Calculated properties

According to r2SCAN+D3(BJ), a neutral Ti-on-Te antisite (site 2 of 4) in Hf3TiSe4Te4 (P3m1, #156) (36 atoms per supercell, pure elements as reference) has a defect formation energy of 3.32 eV.
At the r2SCAN+D3(BJ)-ATM level, a neutral Y vacancy in Mg3Y3CuGe2 (P-62m) (27-atom cell) shows a density of electronic states g(E) within roughly 0.4 eV on either side of the Fermi level of 0.329 states/eV per atom.
According to r2SCAN, a (110) film of La3Zn2Al (~13 Å thick, outermost Al replaced by Ga) has a density of electronic states g(E) within roughly 0.2 eV on either side of the Fermi level of 0.835 states/eV per atom.
According to HSEsol+SOC, the (100) surface of PtSnSe (Pca21) (6.3 Å film) has a calculated smallest valence-to-conduction band gap at the same k-point of 0.683 eV.
At the r2SCAN level, a Na dopant on a Ca site (14-fold site) in Ca5As3 (P6_3/mcm, #193) (1/20 substitution) shows a substitutional energy of 0.66 eV.
At the rev-vdW-DF2 level, the (010) surface of La2PdIn2 (C2/m) (6.0 Å film) shows a work function Φ of 3.54 eV.
At the HSE06+D3 level, Li2H8AsPC2O6 (P2_1, #4) shows an average distance from P to its 4 nearest neighbors of 1.595 Å and an average distance from As to its 4 nearest neighbors of 1.746 Å.
According to vdW-DF-C09, a (101)-oriented surface of Sr2PdIn2Sn4 (I4/mmm, #139) (5.7 Å slab) has a density of electronic states g(E) within roughly 0.2 eV on either side of the Fermi level of 0.367 states/eV per atom.
According to PET-OMat-S (machine-learned potential), Mg2Rh2Si (P4/mbm, #127) has an elastic tensor component C44 of 39.96 GPa, a Hill-averaged Poisson ratio of 0.340, a polycrystalline longitudinal sound velocity of 5.461 km/s, a transverse acoustic velocity vT in polycrystalline form of 2.688 km/s and a Debye temperature ΘD from the average sound velocity of 354.6 K.
At the SevenNet-0 (machine-learned potential) level, Ti3PdAl2 (Cmmm, #65) shows an isotropic shear modulus μ (Hill approximation) of 22.38 GPa, a Hill-averaged Young's modulus of 63.77 GPa, a Hill-averaged Poisson ratio of 0.425, a polycrystalline longitudinal sound velocity of 5.709 km/s, a transverse acoustic velocity vT in polycrystalline form of 2.065 km/s and a Debye temperature ΘD from the average sound velocity of 277.0 K.
According to r2SCAN, In5GaN5Sb (P3m1, #156) has a density of electronic states g(E) within roughly 0.4 eV on either side of the Fermi level of 0.096 states/eV per atom.
According to HSE06, a (100)-oriented surface of SrCuPtGe2 (I-4m2, #119) (10.7 Å slab) has a calculated bandgap of 0.00 eV.
According to r2SCAN, a (100)-oriented surface of MgZr2In (I4/mmm, #139) (4.4 Å slab) has a mean distance to the closest neighbouring atom of 3.006 Å, a slab thickness d between the centres of the outermost atoms of 2.482 Å and a minimum distance between any two atoms of 2.999 Å.
According to MS1, the (100) surface of Ti3CuGa3 (C2/m) (9.8 Å film) has a density of electronic states g(E) within roughly 0.2 eV on either side of the Fermi level of 0.890 states/eV per atom.
At the r2SCAN level, a neutral Cu vacancy (next to 6 Al and 6 Cu) in Ag2Cu3Al2 (R3m) (28-atom cell, from the pure elements) shows a defect formation energy of 0.88 eV.
According to PET-OMat-S (machine-learned potential), Pd substituting for Pt (site 2 of 3) in ZrTi4Pt3Si8 (Pm) (1 in 6) has a substitutional energy of 0.17 eV.
At the r2SCAN level, a (101)-oriented surface of MnCo4Al5 (P4/mmm, #123) (11.1 Å slab) (remark: doubtful) shows a density of electronic states g(E) within roughly 0.2 eV on either side of the Fermi level of 0.384 states/eV per atom, a DOS spin polarization near EF of 0.23 % and a maximum local spin moment of 3.766 Bohr magnetons.
At the PBEsol level, the (100) surface of SrPd2Bi (Pna21) (11.6 Å film) shows a surface energy σ of 0.75 J m⁻².
According to PBEsol, a (0001)-oriented surface of trinickel aluminide (P6_3/mmc, #194) (8.1 Å slab) has a net spin moment of 0.18 μB per atom.
At the HSE06 level, a Te dopant on a S site (next to 1 Mo and 2 Nb) in a sheet of NbMoS2Se2 (1/12 substitution) shows a density of electronic states g(E) within roughly 0.4 eV on either side of the Fermi level of 0.260 states/eV per atom.
At the MN12-SX level, Mg3CdZn2S6 (R3m) shows a calculated widest gap in the density of states around EF of 2.884 eV and a calculated E_LUMO − E_HOMO of 2.884 eV.
According to r2SCAN+SOC, YAgSnTe3 (P2_1/m, #11) (remark: doubtful: it includes the strain energy of another functional's geometry) has a formation energy from the elements of -0.76 eV atom⁻¹.
According to PBEsol, the (0001) surface of hexagonal YH3O3 (P63/m) (7.0 Å film) has an EA of 1.47 eV.
According to HSE06, Ga substituting for Zn in Zn2Sn2PSb3 (C2) (1 in 8) (remark: doubtful: it includes the strain energy of another functional's geometry) has a substitutional energy of 0.60 eV.
At the GAM level, Mg2YPd5 (I4/mmm) shows a density of electronic states g(E) within roughly 0.4 eV on either side of the Fermi level of 0.356 states/eV per atom.
At the r2SCAN level, a (001)-oriented surface of Nb2Mo (I4/mmm, #139) (19.4 Å slab) shows a surface energy σ of 2.65 J m⁻².
According to TM, an Al dopant on a Pb site in orthorhombic caesium lead chloride (Pnma, #62) (x_Al = 25%) (remark: doubtful) has a total spin magnetic moment of the cell of 0.333 Bohr magnetons and a maximum local spin moment of 0.056 Bohr magnetons.
According to PBEsol, a (11-20)-oriented surface of Sc4PtCu2Al (R-3m, #166) (6.9 Å slab) has a surface energy σ of 1.47 J m⁻².
According to EV93, a sheet of MoTe2 (P-6m2) (1 layer) has a calculated smallest valence-to-conduction band gap at the same k-point of 1.100 eV. As measured, bulk MoTe2 (P63/mmc) has a smallest direct gap of 1.03 eV (room-temperature photoluminescence).
At the HSE06 level, a Pt dopant on a Ru site (site 1 of 2) in Ru3Rh2CoAl6 (C2/m, #12) (1/6 substitution) shows a substitutional energy of -1.13 eV.
At the HSE06 level, a (100) film of Rb2MgHF3 (about 10 Å thick ({100} on the underlying tetragonal axes)) shows a calculated smallest valence-to-conduction band gap at the same k-point of 4.716 eV.
According to TM, a (001)-oriented surface of chromous bromide (P4_2/mnm, #136) (9.4 Å slab) has a net spin moment of 1.33 μB per atom.